First-principles data

r2SCAN run on WCu₂Ag [P4/mmm, #123], with the lattice vectors of WPd₂Ag finished: resistivity from phonons at 300 K (in the basal plane) = 15.59 μΩ cm, resistivity from phonons at 300 K (along c) = 28.83 μΩ cm, electron-phonon coupling constant λ = 0.422, electrons' mean free path at 300 K = 7.524 nm
r2SCAN run on LiGaTe2 [R-3m] finished: resistivity from phonons at 300 K (in the basal plane) = 234.1 μΩ cm, resistivity from phonons at 300 K (along c) = 822.7 μΩ cm, electron-phonon coupling constant λ = 1.375, electrons' mean free path at 300 K = 1.755 nm
PBEsol run on BaSrCu2 [P4/mmm], on the lattice of BaSrZn2 finished: resistivity from phonons at 300 K (in the basal plane) = 45.75 μΩ cm, resistivity from phonons at 300 K (along c) = 43.01 μΩ cm, electron-phonon coupling constant λ = 0.668, electrons' mean free path at 300 K = 3.489 nm
r2SCAN run on calcium-intercalated graphite (CaC₆) finished: resistivity from phonons at 300 K (in the basal plane) = 13.23 μΩ cm, resistivity from phonons at 300 K (along c) = 59.04 μΩ cm, electron-phonon coupling constant λ = 0.847, electrons' mean free path at 300 K = 7.565 nm; vs experimental value: resistivity 46 μΩ cm (in the basal plane, 300 K, dc four-probe), electron–phonon coupling constant 0.71 (by McMillan's formula, McMillan formula)
r2SCAN run on HfZrGe2 [R-3m], on the lattice of HfTiGe2 finished: resistivity from phonons at 300 K (in the basal plane) = 26.75 μΩ cm, resistivity from phonons at 300 K (along c) = 22.49 μΩ cm, electron-phonon coupling constant λ = 0.184, electrons' mean free path at 300 K = 15.09 nm
r2SCAN run on Ti₃W₃Au₂ [R32, #155] (remark: doubtful) finished: resistivity from phonons at 300 K (in the basal plane) = 175.3 μΩ cm, resistivity from phonons at 300 K (along c) = 151.7 μΩ cm, electron-phonon coupling constant λ = 1.229, electrons' mean free path at 300 K = 1.113 nm
PBEsol run on Nb₃Si₂ [P4/mbm, #127] finished: resistivity from phonons at 300 K (in the basal plane) = 37.14 μΩ cm, resistivity from phonons at 300 K (along c) = 86.23 μΩ cm, electron-phonon coupling constant λ = 0.686, electrons' mean free path at 300 K = 2.974 nm
r2SCAN run on SrPtAs [P-6m2, #187] finished: resistivity from phonons at 300 K (in the basal plane) = 24.63 μΩ cm, resistivity from phonons at 300 K (along c) = 211.1 μΩ cm, electron-phonon coupling constant λ = 0.706, electrons' mean free path at 300 K = 4.292 nm
r2SCAN run on RuB [I41md] finished: resistivity from phonons at 300 K (in the basal plane) = 26.74 μΩ cm, resistivity from phonons at 300 K (along c) = 34.30 μΩ cm, electron-phonon coupling constant λ = 0.578, electrons' mean free path at 300 K = 4.016 nm
r2SCAN run on Ca₂PtNi₃ [R-3m, #166] finished: resistivity from phonons at 300 K (in the basal plane) = 24.54 μΩ cm, resistivity from phonons at 300 K (along c) = 21.37 μΩ cm, electron-phonon coupling constant λ = 0.284, electrons' mean free path at 300 K = 5.949 nm
r2SCAN run on Hf₂Ta₂CN₃ [P3m1, #156] finished: resistivity from phonons at 300 K (in the basal plane) = 135.0 μΩ cm, resistivity from phonons at 300 K (along c) = 31.37 μΩ cm, electron-phonon coupling constant λ = 0.825, electrons' mean free path at 300 K = 2.979 nm
PBEsol run on LaRu2As2 [I4/mmm] finished: resistivity from phonons at 300 K (in the basal plane) = 141.7 μΩ cm, resistivity from phonons at 300 K (along c) = 27.65 μΩ cm, electron-phonon coupling constant λ = 1.533, electrons' mean free path at 300 K = 3.387 nm
PBEsol run on Pt₂Ga₂Al [P-3m1, #164], with the lattice vectors of Ni₂Ga₂Al finished: resistivity from phonons at 300 K (in the basal plane) = 4.616 μΩ cm, resistivity from phonons at 300 K (along c) = 6.471 μΩ cm, electron-phonon coupling constant λ = 0.171, electrons' mean free path at 300 K = 29.80 nm
r2SCAN run on Nb₂GaC [R3m, #160] finished: resistivity from phonons at 300 K (in the basal plane) = 14.98 μΩ cm, resistivity from phonons at 300 K (along c) = 77.01 μΩ cm, electron-phonon coupling constant λ = 0.425, electrons' mean free path at 300 K = 6.866 nm
PBEsol run on Sc₃RuAl₃Sn₂ [P-62m, #189] (remark: doubtful) finished: resistivity from phonons at 300 K (in the basal plane) = 68.77 μΩ cm, resistivity from phonons at 300 K (along c) = 47.98 μΩ cm, electron-phonon coupling constant λ = 0.245, electrons' mean free path at 300 K = 6.454 nm
r2SCAN run on YTa₂Ru₃ [P4/mmm, #123] finished: resistivity from phonons at 300 K (in the basal plane) = 51.23 μΩ cm, resistivity from phonons at 300 K (along c) = 71.50 μΩ cm, electron-phonon coupling constant λ = 0.777, electrons' mean free path at 300 K = 5.612 nm
PBEsol run on TiMoAu [P4/nmm, #129] finished: resistivity from phonons at 300 K (in the basal plane) = 13.38 μΩ cm, resistivity from phonons at 300 K (along c) = 17.05 μΩ cm, electron-phonon coupling constant λ = 0.248, electrons' mean free path at 300 K = 10.16 nm
PBEsol run on Ti₃AlN₂ MAX phase, with the lattice vectors of Ti₃GaN₂ finished: resistivity from phonons at 300 K (in the basal plane) = 39.39 μΩ cm, resistivity from phonons at 300 K (along c) = 53.40 μΩ cm, electron-phonon coupling constant λ = 0.400, electrons' mean free path at 300 K = 4.558 nm
r2SCAN run on Sc₆Al₂CN [Fm-3m, #225], uniaxial strain ε = +2.4% along [111] finished: resistivity from phonons at 300 K (in the basal plane) = 22.90 μΩ cm, resistivity from phonons at 300 K (along c) = 22.50 μΩ cm, electron-phonon coupling constant λ = 0.106, electrons' mean free path at 300 K = 14.12 nm
r2SCAN run on Ca2Au [I4/mmm] finished: resistivity from phonons at 300 K (in the basal plane) = 13.15 μΩ cm, resistivity from phonons at 300 K (along c) = 12.61 μΩ cm, electron-phonon coupling constant λ = 0.248, electrons' mean free path at 300 K = 11.82 nm
PBEsol run on SrMgZrPt₂ [I-4m2, #119], with the lattice vectors of SrMgTiPt₂ finished: resistivity from phonons at 300 K (in the basal plane) = 51.96 μΩ cm, resistivity from phonons at 300 K (along c) = 56.50 μΩ cm, electron-phonon coupling constant λ = 0.468, electrons' mean free path at 300 K = 3.602 nm
PBEsol run on Ba₂Au [R-3m, #166], with the lattice vectors of Ba₂Pt finished: resistivity from phonons at 300 K (in the basal plane) = 60.69 μΩ cm, resistivity from phonons at 300 K (along c) = 44.92 μΩ cm, electron-phonon coupling constant λ = 0.454, electrons' mean free path at 300 K = 4.164 nm
r2SCAN run on Ti4C2GeSn [P-6m2] finished: resistivity from phonons at 300 K (in the basal plane) = 15.37 μΩ cm, resistivity from phonons at 300 K (along c) = 64.42 μΩ cm, electron-phonon coupling constant λ = 0.335, electrons' mean free path at 300 K = 7.589 nm
PBEsol run on TiN, +1.5% biaxial strain parallel to (001), zero out-of-plane strain finished: resistivity from phonons at 300 K (in the basal plane) = 17.87 μΩ cm, resistivity from phonons at 300 K (along c) = 14.80 μΩ cm, electron-phonon coupling constant λ = 0.739, electrons' mean free path at 300 K = 3.748 nm; vs experimental value: unstrained TiN (Fm-3m): resistivity 22 μΩ cm (298 K); unstrained TiN (NaCl type, Fm-3m): resistivity 22 μΩ cm
PBEsol run on CaGe₂Ir₂ [I4/mmm, #139] finished: resistivity from phonons at 300 K (in the basal plane) = 24.47 μΩ cm, resistivity from phonons at 300 K (along c) = 29.25 μΩ cm, electron-phonon coupling constant λ = 0.726, electrons' mean free path at 300 K = 4.170 nm
r2SCAN run on CaPdZnGe [R3m, #160] finished: resistivity from phonons at 300 K (in the basal plane) = 31.43 μΩ cm, resistivity from phonons at 300 K (along c) = 59.03 μΩ cm, electron-phonon coupling constant λ = 0.734, electrons' mean free path at 300 K = 4.276 nm
r2SCAN run on AgZn₅ [P-62m, #189] finished: resistivity from phonons at 300 K (in the basal plane) = 7.872 μΩ cm, resistivity from phonons at 300 K (along c) = 4.120 μΩ cm, electron-phonon coupling constant λ = 0.241, electrons' mean free path at 300 K = 24.93 nm
r2SCAN run on Hf₂NbCN₂ [I4/mmm, #139] finished: resistivity from phonons at 300 K (in the basal plane) = 17.34 μΩ cm, resistivity from phonons at 300 K (along c) = 74.86 μΩ cm, electron-phonon coupling constant λ = 0.778, electrons' mean free path at 300 K = 4.092 nm
PBEsol run on GaAl5 [P-3m1] finished: resistivity from phonons at 300 K (in the basal plane) = 3.913 μΩ cm, resistivity from phonons at 300 K (along c) = 3.491 μΩ cm, electron-phonon coupling constant λ = 0.519, electrons' mean free path at 300 K = 15.31 nm
PBEsol run on TiAlSi [P-62m, #189], with the lattice vectors of ScAlSi finished: resistivity from phonons at 300 K (in the basal plane) = 118.0 μΩ cm, resistivity from phonons at 300 K (along c) = 106.0 μΩ cm, electron-phonon coupling constant λ = 0.978, electrons' mean free path at 300 K = 2.389 nm
r2SCAN run on Pd₄AuCu [P4/mmm, #123] finished: resistivity from phonons at 300 K (in the basal plane) = 7.521 μΩ cm, resistivity from phonons at 300 K (along c) = 8.639 μΩ cm, electron-phonon coupling constant λ = 0.237, electrons' mean free path at 300 K = 15.55 nm
r2SCAN run on W₂Rh₂CuAl₃ [P4mm, #99], with the lattice vectors of W₂Ag₂CuAl₃ finished: resistivity from phonons at 300 K (in the basal plane) = 45.22 μΩ cm, resistivity from phonons at 300 K (along c) = 135.8 μΩ cm, electron-phonon coupling constant λ = 0.410, electrons' mean free path at 300 K = 3.781 nm